Relaxed structures from a DFT study of interstitial Ni in LaAlO3 (R-3c)

They can include metastable forms and reference structures, such as a clean host or a free molecule. Learned potentials proposed many of the starting structures, and made any amorphous part.

A periodic cell (Al16La16NiO48, charge +3, net moment 1 μB), relaxed in DD-RSH-CAM with forces of up to 0.16 eV/Å left:
81
Lattice="-5.3688 3.0997 8.7405 -5.3688 -3.0997 -8.7405 0 -6.1993 8.7405" pbc="T T T"
La -5.363 -3.109 -5.478
O -5.286 -4.59 -3.34
O -4.089 -2.159 -3.28
O -6.786 -2.338 -3.168
Al -5.402 -3.125 -2.245
La -2.267 -1.26 -1.46
La -5.386 -6.211 -1.106
O -6.634 -4.017 -1.057
O -3.951 -3.751 -1.119
La -8.098 -1.55 -1.1
O -5.345 -1.66 -0.952
Ni -4.034 -2.324 -0.011
O -2.722 -2.987 0.928
O -5.309 -7.687 1.002
O -8.101 -3.069 1.048
O -1.434 -0.63 1.034
O -4.153 -5.269 1.093
O -4.117 -0.897 1.097
O -6.803 -0.665 1.084
O -6.87 -5.49 1.213
O -9.493 -0.793 1.167
La -5.804 -3.386 1.436
Al -5.378 -6.268 2.198
Al -8.12 -1.512 2.196
Al -2.668 -1.522 2.223
O -1.284 -2.31 3.145
O -3.954 -6.928 3.19
O -6.625 -7.167 3.281
La -8.18 -4.687 3.349
La -2.695 -4.66 3.286
O -3.981 -2.489 3.257
O -9.364 -2.44 3.28
O -6.718 -2.281 3.287
O -2.784 -0.059 3.319
O -8.155 -0.04 3.329
La -5.399 0.003 3.291
O -5.516 -4.728 3.383
Al -5.373 -3.1 4.432
Al -0.026 -3.078 4.359
Al -2.674 1.53 4.359
O -2.554 -6.118 5.334
La -5.378 -6.188 5.431
O -8.002 -6.139 5.37
O -1.444 -3.682 5.436
La -8.039 -1.55 5.427
O -5.281 -1.508 5.389
O -6.721 0.733 5.431
O -4.074 0.891 5.437
O -9.481 -3.917 5.517
O -4.116 -3.919 5.528
O -6.79 -3.726 5.504
La -2.706 -1.539 5.457
Al -2.692 -4.579 6.52
Al -5.318 -0.036 6.522
Al -8.044 -4.643 6.566
O -1.199 -5.357 7.505
O -3.917 -5.578 7.625
O -6.614 -5.432 7.551
La -5.369 -3.096 7.63
O -6.634 -0.885 7.633
O -3.944 -0.755 7.55
O -9.278 -5.546 7.663
O -2.759 -3.16 7.716
O -8.149 -3.131 7.708
O -5.339 1.521 7.67
Al -5.399 -6.138 8.735
Al -8.039 -1.609 8.723
Al -2.751 -1.587 8.705
Al -10.686 -6.16 8.753
La -8.068 -4.653 9.828
O -5.289 -4.617 9.751
La -2.683 -4.636 9.824
O -4.16 -2.201 9.795
La -5.34 0.005 9.815
O -6.823 -2.314 9.907
Al -5.394 -3.105 10.892
O -3.957 -3.83 11.941
O -6.648 -4.019 11.957
O -5.437 -1.606 12.085
Al -8.065 -4.647 13.027
La -5.254 -3.061 14.111

A periodic cell (Al16La16NiO48, charge +2), relaxed in DD-RSH-CAM with forces of up to 0.10 eV/Å left:
81
Lattice="-5.3688 3.0997 8.7405 -5.3688 -3.0997 -8.7405 0 -6.1993 8.7405" pbc="T T T"
La -5.37 -3.111 -5.471
O -5.273 -4.581 -3.346
O -4.086 -2.145 -3.278
O -6.792 -2.359 -3.19
Al -5.392 -3.106 -2.22
La -2.305 -1.29 -1.423
La -5.375 -6.197 -1.108
O -6.641 -4.039 -1.07
O -3.947 -3.768 -1.136
La -8.07 -1.555 -1.099
O -5.423 -1.636 -0.984
Ni -4.035 -2.324 -0.012
O -5.295 -7.675 0.989
O -8.083 -3.055 1.032
O -2.646 -3.011 0.96
O -1.429 -0.609 1.046
O -4.154 -5.261 1.105
O -4.123 -0.882 1.114
O -6.813 -0.641 1.102
O -6.868 -5.49 1.206
O -9.5 -0.797 1.172
La -5.763 -3.357 1.4
Al -5.382 -6.26 2.199
Al -8.121 -1.514 2.198
Al -2.678 -1.541 2.198
O -3.95 -6.919 3.191
O -1.277 -2.289 3.166
O -6.626 -7.177 3.268
La -8.173 -4.683 3.342
La -2.693 -4.647 3.262
O -9.361 -2.458 3.274
O -3.982 -2.504 3.256
O -6.71 -2.276 3.277
O -2.797 -0.067 3.324
O -8.17 -0.05 3.346
La -5.387 -0.004 3.271
O -5.523 -4.729 3.386
Al -5.377 -3.102 4.427
Al -0.024 -3.08 4.362
Al -2.677 1.531 4.356
O -2.547 -6.118 5.332
O -7.979 -6.135 5.366
O -1.445 -3.669 5.448
La -8.05 -1.542 5.447
O -5.267 -1.498 5.371
La -2.701 -1.535 5.449
O -6.727 0.729 5.44
O -4.076 0.911 5.445
La -5.376 -6.202 5.455
O -9.487 -3.922 5.522
O -4.12 -3.929 5.527
O -6.796 -3.706 5.508
Al -2.688 -4.587 6.519
Al -5.317 -0.033 6.52
Al -8.046 -4.64 6.565
O -1.2 -5.357 7.51
O -3.939 -0.751 7.547
O -3.914 -5.586 7.613
O -6.615 -5.403 7.559
La -5.374 -3.1 7.635
O -6.626 -0.907 7.615
O -9.275 -5.565 7.655
O -2.772 -3.172 7.729
O -8.165 -3.135 7.72
O -5.355 1.507 7.687
Al -10.688 -6.161 8.749
Al -5.391 -6.17 8.727
Al -8.046 -1.577 8.731
Al -2.75 -1.585 8.709
O -5.273 -4.613 9.739
La -2.695 -4.652 9.826
La -8.063 -4.647 9.824
O -4.161 -2.184 9.804
La -5.367 0.006 9.816
O -6.822 -2.343 9.898
Al -5.392 -3.107 10.893
O -3.952 -3.825 11.938
O -6.643 -4.039 11.95
O -5.459 -1.612 12.091
Al -8.061 -4.645 13.032
La -5.266 -3.064 14.118

A periodic cell (Al16La16NiO48, charge +1, net moment 1 μB), relaxed in DD-RSH-CAM with forces of up to 0.17 eV/Å left:
81
Lattice="-5.3688 3.0997 8.7405 -5.3688 -3.0997 -8.7405 0 -6.1993 8.7405" pbc="T T T"
La -5.38 -3.112 -5.465
O -5.296 -4.576 -3.371
O -4.094 -2.147 -3.283
O -6.803 -2.376 -3.208
Al -5.386 -3.103 -2.21
La -2.342 -1.316 -1.39
O -3.944 -3.882 -1.216
La -5.36 -6.179 -1.104
O -6.639 -4.041 -1.073
La -8.052 -1.558 -1.102
O -5.515 -1.581 -1.057
Ni -4.035 -2.324 -0.012
O -5.296 -7.671 0.983
O -2.554 -3.066 1.034
O -8.069 -3.047 1.022
O -4.153 -5.262 1.102
O -6.821 -0.629 1.1
O -1.43 -0.606 1.05
O -6.863 -5.478 1.207
O -9.508 -0.799 1.179
O -4.126 -0.766 1.193
La -5.726 -3.331 1.368
Al -5.383 -6.252 2.196
Al -8.117 -1.517 2.196
Al -2.684 -1.545 2.187
O -3.942 -6.917 3.184
La -2.693 -4.636 3.242
O -1.265 -2.271 3.185
O -6.623 -7.17 3.27
La -8.148 -4.677 3.327
O -9.349 -2.471 3.275
O -3.975 -2.501 3.261
O -6.695 -2.275 3.258
O -2.773 -0.072 3.348
La -5.375 -0.012 3.263
O -5.513 -4.723 3.379
O -8.171 -0.054 3.352
Al -5.378 -3.102 4.42
Al -0.024 -3.077 4.362
Al -2.676 1.529 4.356
O -2.556 -6.124 5.339
O -7.979 -6.133 5.364
O -1.447 -3.677 5.448
O -5.266 -1.494 5.366
La -2.689 -1.534 5.443
O -4.089 0.924 5.443
La -5.375 -6.211 5.475
O -9.493 -3.92 5.531
O -4.128 -3.93 5.534
O -6.805 -3.702 5.494
La -8.063 -1.536 5.456
O -6.743 0.727 5.459
Al -2.687 -4.595 6.521
Al -5.321 -0.031 6.521
Al -8.045 -4.639 6.567
O -1.205 -5.369 7.51
O -3.931 -0.749 7.539
O -9.279 -5.576 7.65
O -3.915 -5.585 7.617
O -6.614 -5.373 7.559
La -5.381 -3.104 7.641
O -6.617 -0.919 7.617
O -8.147 -3.16 7.738
O -2.772 -3.176 7.734
O -5.369 1.499 7.696
Al -10.693 -6.165 8.746
Al -5.388 -6.18 8.729
Al -8.05 -1.567 8.73
Al -2.745 -1.582 8.712
O -5.291 -4.587 9.721
La -2.709 -4.667 9.822
La -8.057 -4.642 9.818
O -4.159 -2.172 9.809
La -5.386 0.008 9.819
O -6.823 -2.374 9.899
Al -5.393 -3.108 10.891
O -3.945 -3.827 11.928
O -6.633 -4.045 11.964
O -5.459 -1.614 12.095
Al -8.06 -4.646 13.039
La -5.29 -3.071 14.131

A periodic cell (Al16La16NiO48), relaxed in DD-RSH-CAM with forces of up to 0.12 eV/Å left:
81
Lattice="-5.3688 3.0997 8.7405 -5.3688 -3.0997 -8.7405 0 -6.1993 8.7405" pbc="T T T"
La -5.373 -3.095 -5.442
Al -5.383 -6.173 -4.364
O -5.21 -4.64 -3.267
O -6.79 -2.492 -3.307
O -4.09 -2.167 -3.293
Al -5.368 -3.078 -2.172
La -2.434 -1.354 -1.353
O -3.939 -3.847 -1.176
O -5.655 -1.461 -1.217
La -5.354 -6.161 -1.093
O -6.644 -3.999 -1.062
La -8.067 -1.55 -1.105
Al -5.375 -0.018 -0.017
Ni -3.859 -2.386 0.105
O -5.253 -7.725 1.055
O -6.82 -5.523 1.136
O -4.12 -5.3 1.095
O -8.034 -3.094 1.09
O -9.489 -0.865 1.125
O -6.809 -0.666 1.089
O -1.418 -0.651 1.077
O -4.121 -0.797 1.179
La -5.659 -3.265 1.294
O -2.355 -3.238 1.275
Al -5.373 -6.236 2.191
Al -2.663 -1.553 2.215
Al -8.104 -1.525 2.201
O -3.948 -6.863 3.243
O -6.635 -7.127 3.273
La -8.111 -4.663 3.322
O -5.535 -4.68 3.325
La -2.695 -4.641 3.259
O -9.34 -2.45 3.291
O -3.96 -2.458 3.293
O -6.669 -2.219 3.282
O -1.261 -2.127 3.335
O -8.199 -0.013 3.293
La -5.361 -0.015 3.252
O -2.836 0.003 3.279
Al -5.37 -3.098 4.411
Al -2.675 1.532 4.362
O -2.517 -6.153 5.386
O -5.234 -1.535 5.438
O -6.762 0.664 5.445
O -4.089 0.907 5.448
O -7.901 -6.196 5.457
La -5.377 -6.206 5.477
O -9.477 -4.021 5.451
O -4.109 -3.986 5.481
O -6.795 -3.732 5.477
O -1.418 -3.709 5.47
La -8.064 -1.541 5.487
La -2.681 -1.542 5.451
Al -2.684 -4.599 6.533
Al -5.334 -0.025 6.539
Al -8.047 -4.64 6.57
O -9.307 -5.553 7.65
O -3.943 -5.55 7.62
O -1.249 -5.324 7.597
O -8.218 -3.11 7.646
O -6.622 -0.908 7.648
O -3.94 -0.681 7.607
O -5.416 1.539 7.646
O -6.638 -5.251 7.666
La -5.371 -3.109 7.662
O -2.812 -3.122 7.674
Al -2.731 -1.576 8.724
Al -10.711 -6.181 8.75
Al -8.031 -1.581 8.751
La -8.056 -4.667 9.809
O -5.206 -4.658 9.821
La -2.706 -4.692 9.83
O -6.792 -2.546 9.792
O -4.129 -2.207 9.815
La -5.353 0.003 9.829
Al -5.385 -3.118 10.898
O -6.628 -4.029 11.993
O -3.95 -3.727 12.019
O -5.536 -1.55 12.01
Al -8.054 -4.648 13.047
La -5.316 -3.081 14.144
